DFT results

formula, symmetry, case, method, remark, result, observed
inverse Heusler GaCoFe2, -, (110) facet, r2SCAN, -, r²SCAN ΔE_ads(O) -0.761 eV, -
Na3CrF6, P21/c, -, r2SCAN, the magnetic order is undecided, maximum on-site magnetic moment 2.39 μ_B; μ0M 0.29 T; energetic preference for ferromagnetism over the lowest-lying alternative ordering 0.0 meV per magnetic atom, -
Sn2ZnMgAs4, I-4, -, HSEsol, -, ΔHf -0.31 eV per atom, -
AcSnO, P4/nmm, (201) surface, r2SCAN, -, work function φ 2.81 eV, -
Nb2Cu3O8, P-1, -, r2SCAN, -, ΔHf -1.88 eV per atom, -
AlIn7Sb8, F-43m, (110) facet, r2SCAN, "on the In3AlSb4 side of (110), C next to Al, H to Al and Sb", "dissociation barrier of adsorbed CH4 (r2SCAN) 1.55 eV; kinetic barrier to dissociative adsorption of CH4 gas with the r2SCAN meta-GGA 1.461 eV; EFS(CH4 dissociation, adjacent fragments, r²SCAN) 0.46 eV; CH4 dissociation TS energy (r2SCAN) 1.46 eV", -
Rh3Np, Pm-3m, -, r2SCAN, -, cell volume per atom 16.2 Å³ per atom, volume 16.41 Å³/atom (diffraction)
sodalite-type Al6Ca4O13, -, -, HSE06, -, calculated minimum direct energy gap 5.62 eV, -
Ga2Fe3Mn4, P-1, (011) facet, r2SCAN, -, surface energy 1.64 J m⁻², -
Al2Ag4Y, I4/mmm, -, r2SCAN, -, cell volume per atom 18.3 Å³ per atom, -
Zr2Hf3N4, C2/m, (101) facet, r2SCAN, -, surface energy 1.62 J m⁻², -
WCa2O5, P21/c, -, HSE06, -, calculated electronic band gap 4.24 eV, -
Co5Mn6Ge, Imm2, -, r2SCAN, -, current spin polarisation (positive for majority spin) 100 %; minimum directional plasma frequency 2.19 eV; intraband plasma frequency maximised over crystal directions 2.68 eV; electron mean free path–resistivity product λρ_0 26.1 10⁻¹⁶ Ω m²; ρλ along the best axis 22.8 10⁻¹⁶ Ω m²; ρ0λ along the worst transport axis 29.7 10⁻¹⁶ Ω m², -
delafossite CuFeO2, R-3m, -, r2SCAN+U, -, shear modulus G 53 GPa; modulus of elasticity in tension 142 GPa, -
WB4, P63/mmc, (10-12) surface, r2SCAN, -, surface energy 3.40 J m⁻², -
B-Nb2O5, C2/c, (111) facet, r2SCAN, -, surface energy 0.77 J m⁻², -